Computed values

rhombohedral YZnFeO4 (R3m, No. 160) by DFT (PBEsol) -> magnetic moment per atom 0.56 Bohr magnetons per atom
hexagonal MnPtGa, ferromagnetic (10-10) planes stacked antiferromagnetically by DFT-LDA -> magnetic moment per atom 0.00 Bohr magnetons per atom; vs expt.: MnPtGa (P63/mmc): saturation moment per atom 1.1 μB (single crystal, 2 K, SQUID-VSM magnetometry)
triclinic LiTi2Fe6O13 (P1, No. 1) by PBE+U -> magnetic moment per atom 0.86 Bohr magnetons per atom
PdNi (R-3m) by revPBE -> magnetic moment per atom 0.51 Bohr magnetons per atom
tetragonal LiMnPO4 (I-4, No. 82) by r2SCAN0 -> magnetic moment per atom 0.71 Bohr magnetons per atom
triclinic CsCoP3O9 (P1, No. 1) by r2SCAN meta-GGA -> magnetic moment per atom 0.00 Bohr magnetons per atom
trigonal MnVAsSb (P3m1, No. 156) by DFT (PBEsol) -> magnetic moment per atom 0.88 Bohr magnetons per atom
Mn2AuZn (P4/mmm), -2.25% uniaxial strain along [001], other dimensions held by DFT (PBE) -> magnetic moment per atom 0.00 Bohr magnetons per atom
CoAu2Cu (C2/m), -1% biaxial strain in the (100) plane by DFT (PBEsol) -> magnetic moment per atom 0.42 Bohr magnetons per atom
rhombohedral Er2CuAl3 (R-3m, No. 166) by DFT-LDA -> magnetic moment per atom 0.81 Bohr magnetons per atom
RhCo4Ni (P3m1), +0.75% uniaxial strain along [1-100] by BLYP -> magnetic moment per atom 1.29 Bohr magnetons per atom
hexagonal WVSe2Te2 (P-6m2, No. 187), ferromagnetic by DFT (PBEsol) -> magnetic moment per atom 0.12 Bohr magnetons per atom
Tl2Ti3VO9 (C2/m) by r2SCAN meta-GGA -> magnetic moment per atom 0.07 Bohr magnetons per atom
rhombohedral Cr2AlGaO6 (R3, No. 146) by PW91 (remark: not the ground state) -> magnetic moment per atom 0.60 Bohr magnetons per atom
orthorhombic LiMn5F12 (Cmmm, No. 65) by r2SCAN meta-GGA -> magnetic moment per atom 1.33 Bohr magnetons per atom
orthorhombic TiV2NbO8 (Cmm2, No. 35), shear strain of +1.12% between the [001] and [100] directions by DFT (PBEsol) -> magnetic moment per atom 0.25 Bohr magnetons per atom
trigonal ordered ReSe0.25Te1.75 (P3m1, No. 156) by rev-vdW-DF2 -> magnetic moment per atom 0.08 Bohr magnetons per atom
Ba4CrO6 (R-3c) by r2SCAN meta-GGA -> magnetic moment per atom 0.18 Bohr magnetons per atom
orthorhombic VNbSe4 (Cmmm, No. 65), +2% equibiaxial strain in (001), other strain components zero by MS2 -> magnetic moment per atom 0.29 Bohr magnetons per atom
tetragonal FeCo3 (P4/mmm, No. 123) by DFT (PBEsol) -> magnetic moment per atom 1.87 Bohr magnetons per atom
tetragonal FeZnTe2 (P-4m2, No. 115) by DFT (PBEsol) -> magnetic moment per atom 0.00 Bohr magnetons per atom
tetragonal Fe5Co4Pd (P4/mmm, No. 123), +2% biaxial strain parallel to (001) by vdW-DF-C09 -> magnetic moment per atom 2.14 Bohr magnetons per atom
hexagonal Co4AlGe (P-6m2, No. 187) by r2SCAN meta-GGA -> magnetic moment per atom 0.92 Bohr magnetons per atom
RbBe3FeF9 (P1) by r2SCAN meta-GGA -> magnetic moment per atom 0.29 Bohr magnetons per atom